DFT results

Within HSE06@PBE, B1 CsI is found to have a theoretical minimum direct band gap of 4.934 eV. As measured, CsI (Pm-3m) has an optical gap of 5.88 eV (9 K, three-photon spectroscopy). Within DFT-PBE, alpha-quartz O₂Si is found to have a mean atomic volume of 13.4 Å³/atom. Experiment gives O2Si (P3221) a volume of 12.57 Å³/atom (diffraction). Ge3Si5 (space group Cm) (-1.5% uniaxial strain along [100]) was studied in GFN1-xTB (tight binding) (remark: without LO-TO splitting), where its highest-frequency Γ mode without LO–TO splitting equals 444 1/cm. Within DFT-PBEsol, orthorhombic Mo₂Si₆W (space group C222) (uniaxial strain ∥ [100]: -2%) is found to have a mean atomic volume of 13.1 Å³/atom.